Simulation summary

## InSCl [P21/m]
r2SCAN+rVV10 results
V/N: 24.5 A^3/atom

## selenium(IV) chloride [I41/amd, tetragonal]
DFT-r2SCAN results
V/N: 34.6 A^3/atom
experiment: SeCl4 (C2/c): volume = 27.18 Å³/atom (diffraction)

## Cu7K2Te6 [R32, rhombohedral]
r2SCAN+rVV10 results
V/N: 25.4 A^3/atom

## KTiO4B [P3, trigonal]
DFT-r2SCAN results
enthalpy of formation: -2.81 eV/atom

## monoclinic indium(II) selenide
r2SCAN+rVV10 results
theoretical density: 6.04 g/cm3
E_compound − E_competing phases: 14 meV atom⁻¹
crystal binding energy relative to isolated atoms: 3.31 eV/atom
experiment: InSe (rhombohedral, R3m): density = 5.53 g/cm³

## ZrScP [Pnma, orthorhombic]
DFT-PBEsol results
enthalpy of formation: -1.15 eV/atom

## Mo3B2 [P4/mbm, tetragonal]
DFT-r2SCAN results
total magnetic moment per atom: 0.00 μB per atom

## gallium sesquioxide [Cc, monoclinic]
DFT-r2SCAN results
ε∞: 3.87
wavenumber of the lowest optical phonon at the Γ point: 67 cm⁻¹
wavenumber of the highest vibrational mode at the Brillouin zone center with TO–LO splitting: 781 cm⁻¹
average polar-mode frequency ⟨ω⟩: 206 cm⁻¹
experiment: Ga2O3 (β, C2/m): electronic permittivity = 3.57

## Cu3AsS4 [P-43m]
DFT-r2SCAN results
theoretical density: 4.47 g/cm3
density of states at the Fermi level: 0.25 per eV per atom
experiment: Cu3AsS4 (enargite, Pmn21): density = 4.51 g/cm³ (natural mineral, 1.2% Fe, 0.6% Zn)

## Sn4Sb3 [C2/m]
r2SCAN+rVV10 results
total magnetic moment per atom: 0.00 μB per atom

## InZn2CuSe4 [I-4, tetragonal]
DFT-r2SCAN results
hole effective mass in the heaviest direction: 0.91 m₀
splitting between the top two valence bands at the VBM: 0.02 eV
minimum interband spacing to the next-higher band over near-edge electron states: 1.77 eV
minimum splitting between the top two valence bands near the VBM: 0.00 eV
heavier-carrier mean m*: 0.89 m₀

## Ti3Sb [Pm-3n]
DFT-PBEsol results
V/N: 17.1 A^3/atom
experiment: volume = 17.76 Å³/atom (diffraction)